{"formula": "Cs6Li9S2Br13", "sg": "#8", "case": "closely spaced dopants", "xc": "SevenNet-l3i5 (machine-learned potential)", "pair binding energy (negative = bound) [eV]": -1.327}
{"formula": "orthorhombic CaZrO3 (001) surface", "case": "8.3 Å thick film", "xc": "r²SCAN", "electron affinity [eV]": 1.9}
{"formula": "PdTe", "sg": "R3m", "xc": "HSE", "average DOS within approximately ±0.4 eV of the Fermi level [states/eV per atom]": 0.358}
{"formula": "SrCa5Sn10", "sg": "Amm2", "xc": "SevenNet-0 (machine-learned potential)", "volume per atom [A^3/atom]": 29}
{"formula": "NbTe2Se", "sg": "#6", "xc": "r2SCAN+D3(BJ)", "average nearest-neighbor distance around Te (CN = 3) [angstrom]": 2.854, "average nearest-neighbor distance around Se (CN = 3) [angstrom]": 2.683}
{"formula": "chalcopyrite CdSiP2", "case": "neutral vacant P site, supercell size: 40 atoms", "xc": "GGA-PBEsol", "calculated widest DOS gap near the Fermi level E_F [eV]": 0.468, "calculated highest occupied to lowest unoccupied eigenvalue gap [eV]": 0.000, "lab value": "undoped CdSiP2 (I-42d): band gap 2.2 eV"}
{"formula": "GdCrO4", "sg": "I41/amd", "case": "(110) surface, 10.1 Å film", "xc": "HSE", "remark": "doubtful", "electron affinity [eV]": 6.0}
{"formula": "ScIn2N3", "sg": "#156", "xc": "GGA-PBEsol", "remark": "without LO-TO splitting", "ω_max(Γ) [cm-1]": 615}